Calculated properties

1. trigonal In₂Ga₅AlP₈ (P3m1), +3% uniaxial strain along [1-100]: PBEsol lattice constant a 3.990 Å, lattice constant c 25.75 Å, density 4.070 g/cm³, mean distance to the nearest neighbour 2.391 Å, shortest distance from P to its first shell of neighbours 2.354 Å, longest distance from P to its first shell of neighbours 2.544 Å
2. Au2Pb (Fd-3m): PBE lattice constant a 8.134 Å, density 14.84 g/cm³, mean distance to the nearest neighbour 3.041 Å; vs measured: a = 7.94 Å (MgCu2 type)
3. trigonal NiCuAl₃ (P3m1): PBEsol lattice constant a 4.062 Å, lattice constant c 4.885 Å, density 4.833 g/cm³, mean distance to the nearest neighbour 2.425 Å
4. tetragonal LuCu₄Al₈ (I4/mmm): r²SCAN lattice constant a 8.710 Å, lattice constant c 5.059 Å, density 5.581 g/cm³, mean distance to the nearest neighbour 2.607 Å, shortest distance from Al to its first shell of neighbours 2.534 Å, longest distance from Al to its first shell of neighbours 3.162 Å
5. β-Ge3N4 (P63/m), +1.2% biaxial strain in the (0001) plane: PBEsol lattice constant a 8.191 Å, lattice constant c 3.081 Å, density 5.082 g/cm³, mean distance to the nearest neighbour 1.855 Å, shortest distance from N to its first shell of neighbours 1.854 Å, longest distance from N to its first shell of neighbours 1.873 Å; vs measured: unstrained Ge3N4 (phase not stated): density = 5.25 g/cm³ (300 K); unstrained Ge3N4 (β, P63/m): a = 8.038, c = 3.074 Å
6. monoclinic CoAu₂AgSn₄ (P2/m), -0.5% uniaxial strain along [010]: PBEsol lattice constant a 5.416 Å, lattice constant b 4.132 Å, lattice constant c 7.370 Å, density 10.43 g/cm³, mean distance to the nearest neighbour 2.652 Å, shortest distance from Ag to its first shell of neighbours 2.708 Å
7. trigonal AgPd (P3m1), +1.2% biaxial strain in the (11-20) plane: PBE lattice constant a 2.864 Å, lattice constant c 9.488 Å, density 10.68 g/cm³, mean distance to the nearest neighbour 2.816 Å, shortest distance from Pd to its first shell of neighbours 2.816 Å, longest distance from Pd to its first shell of neighbours 2.874 Å
8. alpha-Sr2CrO4 (I4/mmm), at 6 GPa: PBEsol lattice constant a 3.709 Å, lattice constant c 12.38 Å, density 5.678 g/cm³, mean distance to the nearest neighbour 2.046 Å, mean distance from the Cr site to its 6 nearest neighbours 1.889 Å; vs measured: Sr2CrO4 (I4/mmm) at ambient pressure: a = 3.819, c = 12.505 Å (powder XRD)
9. HfTiIr2Si4 (Pm), -2% biaxial strain in the (001) plane: PBEsol lattice constant a 4.594 Å, lattice constant b 3.788 Å, lattice constant c 6.563 Å, density 10.52 g/cm³, mean distance to the nearest neighbour 2.391 Å, shortest distance from Si to its first shell of neighbours 2.360 Å
10. Bi₂Sb₂SeTe₅, ultrathin sheet: PBEsol lattice constant a 4.247 Å, lattice constant b 7.358 Å, mean distance to the nearest neighbour 3.010 Å, height between the outermost atoms 7.425 Å
11. orthorhombic Na₂CoGeO₄ (Pmn2₁): PBEsol lattice constant a 6.364 Å, lattice constant b 6.209 Å, lattice constant c 5.354 Å, density 3.792 g/cm³, mean distance to the nearest neighbour 1.911 Å, shortest distance from Ge to its first shell of neighbours 1.763 Å
12. Sn2Si3 (Imm2): PBEsol lattice constant a 4.121 Å, lattice constant b 20.78 Å, lattice constant c 5.900 Å, density 4.230 g/cm³, mean distance to the nearest neighbour 2.455 Å, shortest distance from Si to its first shell of neighbours 2.346 Å
13. 1T-niobium ditelluride (P3̄m1): PBE+D3(BJ) lattice constant a 3.634 Å, lattice constant c 6.584 Å, density 7.675 g/cm³, mean distance to the nearest neighbour 2.789 Å; vs measured: NbTe2 (P-3m1): a = 3.66 Å (nanostructure); NbTe2 (monoclinic, distorted octahedral, C2/m): density = 7.37 g/cm³
14. monoclinic ScGaS₂Se (P2/m): PBEsol lattice constant a 3.920 Å, lattice constant b 3.501 Å, lattice constant c 7.967 Å, density 3.965 g/cm³, mean distance to the nearest neighbour 2.453 Å, β of the conventional cell 99.07 °
15. trigonal Pb₃S₂Se (P3̄m1): PBEsol lattice constant a 4.219 Å, lattice constant c 20.69 Å, density 7.964 g/cm³, mean distance to the nearest neighbour 2.977 Å, shortest distance from S to its first shell of neighbours 2.956 Å, longest distance from S to its first shell of neighbours 2.961 Å
16. WMoGeSi3 (Cm), +2% biaxial strain in the (001) plane: PBEsol lattice constant a 8.707 Å, lattice constant b 3.290 Å, lattice constant c 6.418 Å, density 8.548 g/cm³, mean distance to the nearest neighbour 2.619 Å, shortest distance from Mo to its first shell of neighbours 2.618 Å
17. Bi3AsO7 (P-1), +0.5% biaxial strain in the (001) plane: PBE lattice constant a 6.480 Å, lattice constant b 7.178 Å, lattice constant c 7.550 Å, density 8.267 g/cm³, mean distance to the nearest neighbour 2.009 Å, shortest distance from As to its first shell of neighbours 1.840 Å
18. CoFePt2Ni4 (Pmmm), +1.6% biaxial strain in the (001) plane: LDA lattice constant a 3.638 Å, lattice constant b 3.645 Å, lattice constant c 7.017 Å, density 13.20 g/cm³, mean distance to the nearest neighbour 2.525 Å, shortest distance from Co to its first shell of neighbours 2.522 Å
19. Cd3S2Se (I-4m2): PBEsol lattice constant a 4.187 Å, lattice constant c 17.73 Å, density 5.131 g/cm³, mean distance to the nearest neighbour 2.549 Å
20. T-phase bismuth ferrite, +0.8% biaxial strain in the (001) plane: rev-vdW-DF2 lattice constant a 3.744 Å, lattice constant c 4.700 Å, density 7.884 g/cm³, mean distance to the nearest neighbour 1.998 Å, shortest distance from O to its first shell of neighbours 1.851 Å, longest distance from O to its first shell of neighbours 1.977 Å; vs measured: unstrained BiFeO3 (phase not stated): density = 8.38 g/cm³ (ceramic, X-ray density, nominal composition, minor impurity phases present, X-ray diffraction)
21. orthorhombic Ta₃Ru₂Rh₂Co₅ (Pmm2): PBE lattice constant a 3.764 Å, lattice constant b 3.770 Å, lattice constant c 11.25 Å, density 12.95 g/cm³, mean distance to the nearest neighbour 2.640 Å, shortest distance from Rh to its first shell of neighbours 2.642 Å
22. La2TiGaO6 (P4/mmm): PBEsol lattice constant a 3.887 Å, lattice constant c 7.793 Å, density 6.930 g/cm³, mean distance to the nearest neighbour 2.096 Å, shortest distance from Ti to its first shell of neighbours 1.943 Å, longest distance from Ti to its first shell of neighbours 1.969 Å
23. tetragonal KLiSe (P4/nmm): PBEsol lattice constant a 4.458 Å, lattice constant c 7.186 Å, density 2.907 g/cm³, mean distance to the nearest neighbour 2.850 Å, shortest distance from Li to its first shell of neighbours 2.625 Å, longest distance from Li to its first shell of neighbours 2.625 Å; vs measured: a = 4.517, c = 7.241 Å (Guinier X-ray powder diffraction)
24. hexagonal InB₅N₆ (P6̄2m): r2SCAN+D3(BJ) lattice constant a 4.638 Å, lattice constant c 6.413 Å, density 3.516 g/cm³, mean distance to the nearest neighbour 1.514 Å
25. orthorhombic Hf₄CN₃ (Pmmm), +1.2% uniaxial strain along [001]: PBE lattice constant a 3.219 Å, lattice constant b 4.544 Å, lattice constant c 6.541 Å, density 13.33 g/cm³, mean distance to the nearest neighbour 2.272 Å, shortest distance from Hf to its first shell of neighbours 2.271 Å
26. tetragonal GaAl₂ (I4/mmm): PBEsol lattice constant a 2.887 Å, lattice constant c 11.85 Å, density 4.158 g/cm³, mean distance to the nearest neighbour 2.834 Å, shortest distance from Ga to its first shell of neighbours 2.848 Å, longest distance from Ga to its first shell of neighbours 2.887 Å
27. monoclinic ordered W₀.₅Mo₀.₅Te₂ (Cm), +0.8% uniaxial strain along [010]: rev-vdW-DF2 lattice constant a 14.23 Å, lattice constant b 3.570 Å, lattice constant c 6.125 Å, density 8.518 g/cm³, mean distance to the nearest neighbour 2.732 Å, shortest distance from W to its first shell of neighbours 2.730 Å
28. hexagonal barium zirconium selenide: PBE lattice constant a 7.234 Å, lattice constant c 6.432 Å, density 5.303 g/cm³, mean distance to the nearest neighbour 2.882 Å
29. tetragonal CuSiSb₂ (P4/mmm), at 4 GPa: PBEsol lattice constant a 3.221 Å, lattice constant c 7.189 Å, density 7.460 g/cm³, mean distance to the nearest neighbour 2.875 Å, shortest distance from Sb to its first shell of neighbours 2.848 Å, longest distance from Sb to its first shell of neighbours 3.419 Å
30. Mo6Mn4Ru5 (P42/mnm): PBE lattice constant a 9.462 Å, lattice constant c 4.855 Å
31. tetragonal CdIn₂SiO₆ (P4/mmm), at 4 GPa: PBE lattice constant a 3.907 Å, lattice constant c 7.797 Å, density 6.505 g/cm³, mean distance to the nearest neighbour 2.014 Å, shortest distance from O to its first shell of neighbours 1.662 Å, longest distance from O to its first shell of neighbours 1.953 Å
32. rhombohedral ordered Sn₀.₁Si₀.₄Ge₀.₅ (R3m), -1% biaxial strain in the (11-20) plane: PBE lattice constant a 4.017 Å, lattice constant c 49.25 Å, density 4.269 g/cm³, mean distance to the nearest neighbour 2.434 Å, shortest distance from Sn to its first shell of neighbours 2.560 Å, longest distance from Sn to its first shell of neighbours 2.596 Å